Formula & Space group & Case & experiment & Functional & Volume [Å³ per atom] \\
\hline
Cd2AuZn3 intermetallic & R-3m & - & - & DFT (PBEsol) & 16.7 \\
lutetium niobate (LuNbO4) & F-43m & - & - & DFT (PBEsol) & 30.7 \\
B2 PdIn & - & +1% biaxial strain in the (111) plane & - & DFT-LDA & 17.0 \\
Sr2La2O2Te3 & C2/m & - & - & SevenNet-l3i5 (machine-learned potential) & 30.1 \\
potassium lead hafnium telluride K2PbHfTe4 & P2/m & at 1.5 GPa & - & BLYP & 36.3 \\
indium gallium aluminum phosphide InGa2Al2P5 & Imm2 & - & - & r²SCAN+D3(BJ)-ATM & 21.2 \\
Hg2ZnSe2Te & I-4m2 & - & - & DFT-LDA & 27.3 \\
BaSrAgBi intermetallic & F-43m & at 6 GPa & - & DFT (PBEsol) & 29.0 \\
potassium oxide (K2O) & P42/mnm & - & K2O (Fm-3m): volume = 22.22 Å³/atom (diffraction) & r2SCAN meta-GGA & 25.7 \\
TiMoCo2 intermetallic & Cmmm & - & - & r2SCAN meta-GGA & 12.7 \\
beryllium cadmium selenide BeCdSe2 & Pmn21 & - & - & PET-OMat-S (machine-learned potential) & 22.8 \\
MgZn3Si2O8 & Cm & - & - & r²SCAN+D4 & 8.8 \\
Sr2ZnCd3Al2Si2 & C2 & - & - & HSE06 hybrid DFT & 22.5 \\
indium (In) & I4/mmm & - & volume = 26.14 Å³/atom (diffraction) & SevenNet-l3i5 (machine-learned potential) & 27.7 \\
Cu2NiSiS3Te & Cm & - & - & DFT (PBEsol) & 18.2 \\
Ti2PtAl3 intermetallic & Cmmm & - & - & DFT-LDA & 14.8 \\
francium barium strontium fluoride Fr2BaSrF6 & Fm-3m & -1% biaxial strain in the (111) plane & - & PET-MAD-S 1.6 (machine-learned potential) & 24.1 \\
indium gallium antimonide InGaSb2 & P-4m2 & 2 + 2 superlattice & - & DFT (PBEsol) & 31.6 \\
Ni2B & I4/mcm & - & volume = 8.82 Å³/atom (diffraction) & MS-PBEl & 8.5 \\
YTi2Mn3 & P4/mmm & - & - & DFT (PBEsol) & 14.8 \\
Mg3SSe2 & Immm & -2% biaxial strain in the (001) plane & - & r2SCAN meta-GGA & 18.9 \\
2H-SiC & P63mc & -0.8% uniaxial strain along [1-100] & unstrained SiC (P63mc): volume = 10.34 Å³/atom (diffraction) & EDIP (force field) & 10.3 \\
ZrNbV4 intermetallic & F-43m & - & - & rev-vdW-DF2 & 15.6 \\
Mg2CoZn2Ag intermetallic & C2/m & - & - & r2SCAN meta-GGA & 15.6 \\
Sc9Hf2Zr intermetallic & Immm & - & - & DFT (PBEsol) & 22.7 \\
MgRhNiIn intermetallic & F-43m & - & - & WC & 15.1 \\
ScVO4 & P2/c & - & ScVO4 (I41/amd): volume = 11.72 Å³/atom (diffraction) & r2SCAN meta-GGA & 10.2 \\
Mg3CdTeS3 & R3m & +0.5% uniaxial strain along [11-20] & - & PET-OMat-S (machine-learned potential) & 26.4 \\
Cd4S3O & Cm & - & - & PET-OMAD-S (machine-learned potential) & 22.3 \\
BaSiP2O8 & C2/m & at 6 GPa & - & r²SCAN+D4 & 11.5 \\
indium aluminum phosphide InAlP2 & P-4m2 & - & - & BEEF-vdW & 23.5 \\
PbSi4C & Imm2 & - & - & PET-OMat-S (machine-learned potential) & 19.6 \\